O6SSn3 [Cmcm], lattice fixed to that of Pb3SO6 by LDA -> calculated smallest direct gap 2.617 eV
CaF2-type In2Pt by PBE -> formation energy -0.47 eV per atom
V3Tl2O8 [P4bm] by PBE+U -> magnetic moment 0.08 μB per atom
tin silicide SnSi2 [Imm2] by PBE -> shear modulus (Hill average) 43.89 GPa, Young's modulus (Hill average) 107.5 GPa, Poisson's ratio (Hill average) 0.225, Vickers hardness (empirical estimate) 6.628 GPa, longitudinal speed of sound in a polycrystal 5.666 km/s
aluminum molybdenum oxide Al6MoO12 [R-3], +3.38% [11-20]/[1-100] shear strain by SCAN (remark: doubtful: the result may have an error that comes from the set-up or the analysis) -> electron effective mass 4.92 electron masses
aluminum nitride AlN [F-43m] by LDA -> calculated band gap 3.25 eV; vs observed: band gap = 5.34 eV (zincblende)
ordered ZnSe0.5Te0.5 [P3m1] by PBEsol+D3 -> hole mass (harmonic mean over directions) 0.222 m_e, shear modulus (Hill average) 25.28 GPa, Young's modulus (Hill average) 66.66 GPa, elastic constant C11 95.92 GPa, elastic constant C12 46.53 GPa
titanium molybdenum sulfide TiMoS4 [P-6m2] by GFN1-xTB (tight binding) (remark: doubtful: it relaxed to a cell whose proportions differ from the given one's by over 8%) -> shear modulus (Hill average) 18.53 GPa, Young's modulus (Hill average) 49.92 GPa, elastic constant C11 138.9 GPa, elastic constant C12 49.66 GPa, elastic constant C13 15.27 GPa
ClNNb [Pmn2_1] by rev-vdW-DF2 -> density of states within about 0.2 eV of the Fermi level 0.408 states/eV per atom
cubic GeTe [Fm-3m] by rev-vdW-DF2 -> Poisson's ratio (Hill average) 0.175, longitudinal speed of sound in a polycrystal 4.107 km/s, transverse speed of sound in a polycrystal 2.577 km/s, elastic Debye temperature 278.1 K; vs observed: GeTe (R3m): Poisson's ratio = 0.27 (resonant ultrasound spectroscopy at room temperature), longitudinal speed of sound = 3437 m/s; GeTe (rhombohedral, R3m): transverse speed of sound = 1.959 km/s (ceramic, 300 K, ultrasonic flaw detector); GeTe (trigonal, distorted NaCl, R3m): Debye temperature = 205 K (calorimetric, three-dimensional Debye fit, 50 K to room temperature)
W2Mn3Si [P63/mmc], spins ferromagnetic by AM05 -> density of states within about 0.4 eV of the Fermi level 1.087 states/eV per atom, spin polarisation near the Fermi level 31.67 %, largest spin moment on one atom 1.222 μB
SiO2 [Fd-3m], +1.2% uniaxial strain along [111] by LDA -> energy relative to the unstrained cell 1.521 meV/atom, uniaxial stress, positive in tension 2.387 GPa
gadolinium europium oxide Gd2EuO3 [Imm2] by PBE -> longest distance from Gd to its first shell of neighbours 2.312 Å
Ga3InSb4 [R3m] by MACE-MPA-0 (machine-learned potential) -> lowest optical phonon at the zone centre (negative if imaginary) 33.91 cm⁻¹
C5NNb2Ta2V2 [Pm], (001) plane strained biaxially by -1% by PBEsol -> density of states within about 0.4 eV of the Fermi level 0.480 states/eV per atom, energy relative to the unstrained cell 2.563 meV/atom, mean in-plane stress, positive in tension -3.530 GPa
CGeTe4 [C2], at p = 1 GPa by PBE -> longest distance from Ge to its first shell of neighbours 2.721 Å, change in volume -9.072 %